Computed values

When VW3CN3 (space group P3m1) is calculated with DFT (PBEsol) (remark: without LO-TO splitting), the top zone-centre optical mode is 703 cm-1.

We ran HISS+SOC on MgZr2Ti (space group P4/mmm) (remark: without LO-TO splitting) and found that its top zone-centre optical mode is 262 cm-1.

When CsRb2As (space group Fm-3m) is calculated with HSE06 hybrid DFT (remark: without LO-TO splitting), the top zone-centre optical mode is 83 cm-1.

We ran DFT (PBEsol) on CaRuCoAs2 (space group I-4m2) (remark: without LO-TO splitting) and found that its top zone-centre optical mode is 302 cm-1.

When TiV2Mo (space group Fm-3m) is calculated with DFT-LDA (remark: without LO-TO splitting), the top zone-centre optical mode is 264 cm-1.

When SrC2 (space group P4_2/mnm) is calculated with rVV10 (remark: without LO-TO splitting), the top zone-centre optical mode is 1887 cm-1. Measurements on SrC2 (I4/mmm) find a highest zone-centre phonon of 1847 cm⁻¹ (powder, Raman).

When chalcopyrite ZnGeAs2 (space group I-42d) (-1% strain applied along the [100] axis) is calculated with SevenNet-0 (machine-learned potential) (remark: without LO-TO splitting), the top zone-centre optical mode is 227 cm-1. In the lab, unstrained ZnGeAs2 (I-42d) shows a highest zone-centre phonon of 276 cm⁻¹ (room-temperature micro-Raman).

When Be4SO3 (space group Amm2) ((001) plane strained biaxially by +1%) is calculated with r2SCAN+D3(BJ) (remark: without LO-TO splitting), the top zone-centre optical mode is 914 cm-1.

When CdI2-type SiS2 (space group P-3m1) (+1% strain applied along the [11-20] axis) is calculated with r2SCAN+D3(BJ) (remark: without LO-TO splitting), the top zone-centre optical mode is 574 cm-1. As measured, unstrained SiS2 (bulk chain structure of edge-sharing tetrahedra, Ibam) has a highest zone-centre phonon of 630 cm⁻¹ (Raman).

We ran r2SCAN+D3(BJ) on ordered In0.5Ga0.5SeI (space group Cm) (remark: without LO-TO splitting) and found that its top zone-centre optical mode is 262 cm-1.

When ordered Sr0.5Ca0.5AlSiO4F (space group C2) (-2.25% biaxial strain in (010), no Poisson relaxation) is calculated with r2SCAN meta-GGA (remark: without LO-TO splitting), the top zone-centre optical mode is 994 cm-1.

When Zr2MoAu (space group Fm-3m) (+2% biaxial strain in the (001) plane) is calculated with HISS (remark: without LO-TO splitting), the top zone-centre optical mode is 206 cm-1.

We ran DFT (PBEsol) on monoclinic In2Ge2O7 ([100], [010] shear strain component = +3.6%) (remark: without LO-TO splitting) and found that its top zone-centre optical mode is 979 cm-1.

When NiCo2Al3 (space group P4/mmm) is calculated with PET-OMat-S (machine-learned potential) (remark: without LO-TO splitting), the top zone-centre optical mode is 364 cm-1.

We ran DFT (PBEsol) on Nb2V3Al (space group R-3m) ((11-20) plane strained biaxially by -1.2%) (remark: without LO-TO splitting) and found that its top zone-centre optical mode is 473 cm-1.

When ordered Sr0.5Ca0.5CuSi (space group P4mm) is calculated with HSE06 hybrid DFT (remark: without LO-TO splitting), the top zone-centre optical mode is 277 cm-1.

We ran r2SCAN meta-GGA on NaAgCdSnS4 (space group I-4) (in the NaAgZnSnS4 lattice) (remark: without LO-TO splitting) and found that its top zone-centre optical mode is 375 cm-1.

When CaCuAg (space group Imma) is calculated with MACE-MPA-0 (machine-learned potential) (remark: without LO-TO splitting), the top zone-centre optical mode is 174 cm-1.

We ran HSE06 hybrid DFT on ordered Hf0.5Zr1.5Au (space group P4mm) (remark: without LO-TO splitting) and found that its top zone-centre optical mode is 218 cm-1.

We ran rVV10 on Nb3MoS5Se3 (space group P3m1) (remark: without LO-TO splitting) and found that its top zone-centre optical mode is 408 cm-1.

We ran r2SCAN meta-GGA on RbMgTlF4 (space group I4mm) (remark: without LO-TO splitting) and found that its top zone-centre optical mode is 443 cm-1.

We ran r2SCAN meta-GGA on RbCaH2F (space group P4/mmm) (remark: without LO-TO splitting) and found that its top zone-centre optical mode is 1148 cm-1.

When Ba2BiNbO6 (space group R-3) is calculated with r2SCAN meta-GGA (remark: without LO-TO splitting), the top zone-centre optical mode is 752 cm-1.

When Ba3SrTa2O9 (space group P-3m1) ((10-10) plane strained biaxially by +2.4%) is calculated with PET-OMat-S (machine-learned potential) (remark: without LO-TO splitting), the top zone-centre optical mode is 789 cm-1.

When ordered Mg0.2Hg0.8S0.8Se0.2 (space group R3m) is calculated with r2SCAN meta-GGA (remark: without LO-TO splitting), the top zone-centre optical mode is 355 cm-1.

We ran PET-OMat-S (machine-learned potential) on Hf3TiC2Si2 (space group P3m1) (remark: without LO-TO splitting) and found that its top zone-centre optical mode is 589 cm-1.

We ran r2SCAN meta-GGA on YbNi2Si2 (space group I4/mmm) ((100) plane strained biaxially by -1.5%) (remark: without LO-TO splitting) and found that its top zone-centre optical mode is 403 cm-1.

We ran HSE06 hybrid DFT on BaSr2Cd (space group I4/mmm) (on the lattice of BaSr2Zn) (remark: without LO-TO splitting) and found that its top zone-centre optical mode is 108 cm-1.

We ran r2SCAN meta-GGA on Mn2AlGe (space group I4mm) (+2% uniaxial strain along [110], other dimensions held) (remark: without LO-TO splitting) and found that its top zone-centre optical mode is 430 cm-1.

When MoNbS2Se2 (space group P-6m2) is calculated with r2SCAN+D3(BJ) (remark: without LO-TO splitting), the top zone-centre optical mode is 401 cm-1.

When NbCoNiAl (space group F-43m) (at 3 GPa) is calculated with DFT (PBEsol) (remark: without LO-TO splitting), the top zone-centre optical mode is 321 cm-1.

When Cu3Sn (space group I4/mmm) is calculated with PET-MAD-S 1.6 (machine-learned potential) (remark: without LO-TO splitting), the top zone-centre optical mode is 200 cm-1.